* Ga4Al3Sb7 [R3], neutral aluminum on the antimony site (Al_Sb) (next to 1 Al and 3 Ga), 28-atom cell, from the pure elements: DFT (LDA) (remark: doubtful: it includes the strain energy of another functional's geometry) defect formation enthalpy ΔHf 1.9 eV
* CsRbMgCrH6 [P3m1]: SCAN+rVV10 net spin moment 0.2 Bohr magnetons per atom
* Cs7Fe4F15 [P21/c], gallium dopant on an iron site (Ga_Fe) (site 1 of 2), 1 in 8: DFT-r2SCAN total magnetization of the cell 27 μB, largest local spin magnetic moment μ_spin 3.519 μB
* La2Ag4ZnAl3 [C222], germanium dopant on an aluminum site (Ge_Al) (4-fold site), 1 in 9: DFT-PBEsol average DOS within approximately ±0.4 eV of the Fermi level 0.626 states/eV per atom
* Ta8BP3 [P422]: SCAN+rVV10 (remark: doubtful: it includes the strain energy of another functional's geometry) enthalpy of formation -0.6 eV/atom
* Cd5HgSe5Te [Cm], neutral missing selenium atom (v_Se) (site 3 of 5), 36-atom cell, from the pure elements: DFT-HSE06 (remark: doubtful: it includes the strain energy of another functional's geometry) defect formation enthalpy ΔHf 2.2 eV
* La4Te7 [Cmm2], selenium dopant on a tellurium site (Se_Te) (5-fold site), 1 in 21: rev-vdW-DF2 average DOS within approximately ±0.4 eV of the Fermi level 0.149 states/eV per atom
* Li2SiO3 [Cmc21], aluminum dopant on a silicon site (Al_Si), 1 in 6: DFT-PBEsol total magnetization of the cell 1 μB, largest local spin magnetic moment μ_spin 0.227 μB
* Sr2Cu3InSn4 [C222]: optB88-vdW average DOS within approximately ±0.4 eV of the Fermi level 0.325 states/eV per atom
* TiW2 [I4/mmm], neutral Ti vacancy, 27-atom cell, W-rich: DFT-HSE06 (remark: doubtful: it includes the strain energy of another functional's geometry) defect formation enthalpy ΔHf 4.7 eV
* HfZrTa2Ge2 [I4mm], neutral missing zirconium atom (v_Zr), 30-atom cell, from the pure elements: DFT-HSE06 (remark: doubtful: it includes the strain energy of another functional's geometry) defect formation enthalpy ΔHf 4.9 eV
* CdI2 [P-3m1], sheet, 3 layers: PBEsol+D3(BJ) conduction band minimum below the vacuum level 4.0 eV
* Sc5IrNi4 [P4/mmm], (110) surface, 4.4 Å film: DFT-PBEsol specific surface energy 1.5 J/m²
* Nb3Ir4Zn [P4/mmm], (110) surface, 10.1 Å film: DFT-PBEsol work function φ 4.7 eV
* Sb2SSeI2 [Pm], sheet, 3 layers: TASK theoretical Eg (direct) 1.876 eV
* Y4OsBr4 [C2/c], Re substituting for Os, 1 in 4: DFT-PBEsol ΔE_sub 0.7 eV
* Pt4LiCu11 [Ama2], far pair: r2SCAN+D3(BJ)-ATM average DOS within approximately ±0.4 eV of the Fermi level 0.416 states/eV per atom, binding energy Eb of the defect pair (negative for attraction) 0.018 eV
* InAl5P4Sb2 [P3m1], germanium dopant on an antimony site (Ge_Sb) (next to 1 Al and 3 In), 1 in 6: DFT-PBEsol ΔE_sub -0.3 eV
* BaTiF6, (11-20) film, about 7 Å thick: DFT (LDA) conduction band minimum below the vacuum level 4.7 eV
* Ag4Cu2Al7In [Cm], middle pair: SOGGA11 average DOS within approximately ±0.4 eV of the Fermi level 0.348 states/eV per atom
* CaIr2Sn2 [P4/nmm], (110) surface, 8.7 Å film: DFT-r2SCAN specific surface energy 1.1 J/m²
* Ru2GeSi [P21]: LAK theoretical VBM–CBM gap 0.3 eV; vs experiment: RuSi0.5Ge0.5 (alloy, P213): band gap 0.2 eV (electrical transport)
* SnGe [P-1], antimony dopant on a tin site (Sb_Sn) (site 2 of 3), 1 in 12: PET-MAD-S 1.6 (machine-learned potential) ΔE_sub 0.3 eV
* KO3I [P21/m], (100) surface, 8.3 Å film: SCAN conduction band minimum below the vacuum level 2.7 eV